Simulation summary

Crystal & Space group & System & experiment & Method & Remark & Result \\
\hline
tetragonal Sr2Pd4As3Pb & P-4m2, No. 115 & - & - & PET-MAD-S 1.6 (machine-learned potential) & - & atomic volume 21.0 Å³/atom \\
hexagonal MoWN2 & P-6m2, No. 187 & - & - & r2SCAN & - & atomic volume 10.2 Å³/atom \\
monoclinic Sn4Pd3 & C2/m, No. 12 & - & - & SevenNet-0 (machine-learned potential) & - & lowest Γ-point phonon frequency excluding acoustic modes (imaginary reported as negative) 51.28 cm^-1 \\
orthorhombic Bi2S2Se & Pnnm, No. 58 & - & - & r2SCAN & - & atomic volume 30.1 Å³/atom \\
rhombohedral Be4Pb3S3Te4 & R3m, No. 160 & - & - & r2SCAN & - & atomic volume 26.7 Å³/atom \\
tetragonal Ru3V5 & P4/mmm, No. 123 & (001) in-plane biaxial strain of +1.5% & - & HSE06 & - & computed bandgap energy 0.00 eV \\
orthorhombic Ta3ZrBe8 & Fmmm, No. 69 & - & - & PET-OMat-S (machine-learned potential) & - & formation energy -0.20 eV atom⁻¹ \\
monoclinic NbSn2Se5S & Cm, No. 8 & - & - & r2SCAN+D3(BJ) & - & atomic volume 25.1 Å³/atom \\
tetradymite-type Bi2Se2Te & - & +1.2% strain applied along the [0001] axis & unstrained Bi2Se2Te (alloy, R-3m): band gap = 0.25 eV (ARPES at 10-80 K) & HSE06+D3 & - & computed lowest direct bandgap 1.440 eV; optical transition energy (median) 3.027 eV; energy relative to the unstrained structure 0.340 meV per atom; stress along the uniaxial loading direction (positive for tension) 0.265 GPa \\
chalcopyrite GaCuS2 & - & - & hole mass = 0.69 m_e (single crystal, Hall-effect analysis) & PBEsol & - & directionally averaged hole effective mass (harmonic mean) 0.346 m₀ \\
CuAu-ordered Ga2PAs & - & (001) in-plane biaxial strain of -1% & - & PBEsol & doubtful: the k-mesh, or the interpolation on it, may be too coarse & average high-frequency dielectric constant 12.07 \\
TaS2 & R3m & at 6 GPa & TaS2 (Fmm2) at ambient pressure: volume = 35.06 Å³/atom (diffraction) & HSE06+D3(BJ) & - & atomic volume 16.8 Å³/atom \\
Mn2Ge & P63/mmc & - & - & PBEsol+SOC & - & computed bandgap energy 0.00 eV \\
CoNiAg14 & Cmmm & - & - & PBEsol+DMFT & - & largest lasting magnetic moment of any d shell in the paramagnetic regime 1.839 μB; maximum equal-time d-shell moment 1.934 μB \\
cubic Al7Pd3 & Im-3m, No. 229 & - & - & r2SCAN & doubtful & DOS near EF (about ±0.4 eV) 0.236 states/eV per atom \\
monoclinic Pt6Rh2CoSc3 & C2/m, No. 12 & (001) in-plane biaxial strain of -3.6% & - & PET-OMat-S (machine-learned potential) & - & energy relative to the unstrained structure 54.76 meV per atom; mean in-plane normal stress in the tension-positive convention -17.25 GPa \\